Simulation summary

formula  symmetry  system  experimental value  method  result
AlPGeS  P3m1  on the lattice of AlPSiS  -  rev-vdW-DF2  hole effective mass (harmonic mean over directions) 0.402 m_e; Voigt–Reuss–Hill shear modulus 23.95 GPa; aggregate Young's modulus Y (VRH) 60.63 GPa; elastic constant C11 141.7 GPa; elastic constant C12 34.71 GPa
Cr6SnP  Pm-3  -  -  vdW-DF-cx  average DOS within approximately ±0.2 eV of the Fermi level 0.919 states/eV per atom
SrAl2O4  Ama2  -  SrAl2O4 (P21): volume = 13.71 Å³/atom (diffraction)  SevenNet-l3i5+D3(BJ) (machine-learned potential)  atomic volume 13.9 Å³/atom
NpP  Fm-3m  -  -  r2SCAN  magnetic moment 1.90 μ_B/atom
LiTaRhTl  F-43m  -  -  HSE06  conduction-band effective mass 2.51 m_e
Lu2NiZnO6  C2/m  -  -  AM05+U  calculated minimum direct band gap 1.332 eV
Ta2Ti2BiSb  I4mm  -  -  PBEsol  calculated band-gap energy 0.00 eV
YNiZn4  F-43m  -  -  r2SCAN  reflectance R at λ = 589 nm 63.20 %; index of refraction n for 589 nm light 3.303; optical constant k at λ = 589 nm 4.169; index of refraction n for 193 nm light 0.987; optical constant k at λ = 193 nm 1.690
VFeCoGa  F-43m  -  -  PBEsol  magnetic moment 0.24 μ_B/atom
ZrPdGa  P63/mmc  -  -  revTPSS  average DOS within approximately ±0.2 eV of the Fermi level 0.544 states/eV per atom
Cs3NaS4  Immm  -  -  SevenNet-l3i5 (machine-learned potential)  bulk elastic modulus 14 GPa
La2CoIn8  P4/mmm  -  -  SevenNet-l3i5 (machine-learned potential)  lowest zone-center optical phonon frequency (negative if imaginary) 32.52 1/cm